Computed values

Within vdW-DF3-opt2, Y₄SnGeSe₂ (P2/m, #10) is found to have a cell volume per atom of 25.5 Å^3/atom.

Within optB88-vdW, BaSr₂CaTe₄ (P2/m, #10) is found to have a hole eff. mass (directional harmonic avg.) of 0.373 mₑ.

LuAg₂ (P6/mmm, #191) was studied in PET-MAD-S 1.6 (machine-learned potential), where its lowest optical phonon frequency at Γ (imaginary shown as negative) equals 60.06 cm^-1.

Within HLE17, NaGaTe₂ (P4̄m2, #115) (+1% equibiaxial strain in (001), other strain components zero) is found to have a median ħω of optical transitions of 4.651 eV.

silver tricyanomethanide (Ima2, #46) was studied in DSH, where its calculated band-gap energy equals 6.07 eV.

Within r2SCAN, ordered Sn₀.₅₆₂₅Si₀.₄₃₇₅ (P3m1, #156) (at a pressure of 4 GPa) is found to have an electronic density of states near the Fermi level (within about 0.4 eV) of 0.142 states/eV per atom.

Au (Fm-3m) (+1.5% biaxial strain in the (111) plane, other dimensions held) was studied in r2SCAN, where its electronic density of states near the Fermi level (within about 0.2 eV) equals 0.276 states/eV per atom, its average Fermi velocity equals 14.13 10⁵ m/s and its average in-plane stress (tensile positive) equals 4.068 GPa.

Within r2SCAN+rVV10, Fe6AlSi (R-3m) is found to have a net spin moment of 1.74 μB/atom. Experiment gives Fe3Al0.5Si0.5 (alloy, Fm-3m) a saturation moment per atom of 1.18 μB (spontaneous magnetisation at 300 K, vibrating sample magnetometer).

Within DD-RSH-CAM, Sn₂Ge₃O₈ (C2/m, #12) (lattice parameters set to Zn₂Ge₃O₈ values) is found to have a calculated band-gap energy of 2.96 eV.

Within r2SCAN, Cd2Zn4STe2Se3 (Cm) (-3% biaxial strain in the (001) plane) is found to have a cell volume per atom of 25.1 Å^3/atom.

Within PBEsol, Rb₃CoH₆ (Fm3̄m, #225) is found to have a bulk modulus B of 26 GPa.

ZrTi₂V₆ (C2/m, #12) was studied in SevenNet-l3i5 (machine-learned potential), where its cell volume per atom equals 15.2 Å^3/atom.

MnFe2Si (Pm-3m) was studied in r2SCAN (remark: not the ground state; doubtful), where its E_f equals -0.06 eV per atom.

C₂₄H₁₆F₄I₂N₂ (P1̄, #2) (ε_[010] = +2.4%, uniaxial) was studied in rVV10, where its lattice parameter a equals 6.066 angstrom, its unit-cell parameter b equals 9.344 angstrom, its c equals 10.77 angstrom, its crystallographic density D_x equals 2.034 g cm⁻³, its average nearest-neighbour interatomic distance equals 1.244 angstrom and its minimum first-shell coordination distance d_min of C equals 1.087 angstrom. As measured, C24H16F4I2N2 (P-1) has a = 6.899, b = 9.007, c = 10.535 Å (single crystal, 173 K, single-crystal X-ray diffraction, on the paper's own axes).

HfZr₅N₅ (C2/m, #12) was studied in PET-OMAD-S (machine-learned potential), where its Hill shear modulus equals 110.2 GPa, its Young's modulus (Voigt–Reuss–Hill average) equals 281.9 GPa, its VRH Poisson's ratio equals 0.279, its aggregate compressional wave velocity V_P equals 6.578 km/s, its polycrystalline transverse sound velocity equals 3.640 km/s and its Θ_D (elastic) equals 516.2 K.

GdPt₃Ge (P4mm, #99) was studied in OFR2, where its electronic density of states near the Fermi level (within about 0.2 eV) equals 0.437 states/eV per atom, its spin polarisation in the vicinity of the Fermi level equals -6.20 % and its largest atomic spin magnetic moment equals 6.655 μB.